First-principles data

Within HSE06, AuNbN₂ in R-3m is found to have a calculated lowest direct bandgap of 0.747 eV.
Within optB86b-vdW, Mo₃Se₄Te₂ in P3m1 (at a pressure of 4 GPa) is found to have a calculated lowest direct bandgap of 0.953 eV.
LuZnPO in R-3m (uniaxial strain ∥ [0001]: +2.4%, transverse dimensions constant) was studied in HSE06, where its calculated lowest direct bandgap equals 1.654 eV, its ΔE vs. the undeformed cell equals 5.430 meV per atom and its axial stress under uniaxial loading (tensile positive) equals 4.434 GPa.
Within evGW@r2SCAN, SnBr₂ in Pnma (uniaxial strain ε = -1.5% along [001]) is found to have a calculated lowest direct bandgap of 3.867 eV. As measured, unstrained SnBr2 (Pnma) has a band gap of 3.4 eV.
HfPtS₄ in P1 (at a pressure of 1.5 GPa) was studied in r2SCAN+D3(BJ), where its calculated lowest direct bandgap equals 1.069 eV.
BaCdPCl in R3m (with the lattice vectors of BaSrPCl) was studied in r2SCANh, where its calculated lowest direct bandgap equals 1.877 eV.
Within MN12-SX, C₈H₁₄O₄ in P1 (at a pressure of 0.5 GPa) is found to have a calculated lowest direct bandgap of 7.008 eV.
Within HSE06, Hf₂ZrSnO₈ in P-42m is found to have a calculated lowest direct bandgap of 5.759 eV and a median of the energy distribution of optical transitions of 10.37 eV.
Within r2SCAN, α-cristobalite SiO₂ (strained +2.25% in shear between [001] and [100]) is found to have a calculated lowest direct bandgap of 6.316 eV. When unstrained SiO2 (P42/mnm) is measured, the optical gap is 8.75 eV (single crystal, 290 K, optical absorption threshold).
C₆H₈Cl₂N₂Ni in P2/c (at a pressure of 4.5 GPa) was studied in r2SCAN, where its calculated lowest direct bandgap equals 1.131 eV.
stannite Cu2CdSiTe4 in I-42m was studied in SOGGA11-X, where its calculated lowest direct bandgap equals 2.957 eV.
Within DD-r2SCANH, CaZrSO₆ in P312 is found to have a calculated lowest direct bandgap of 5.266 eV.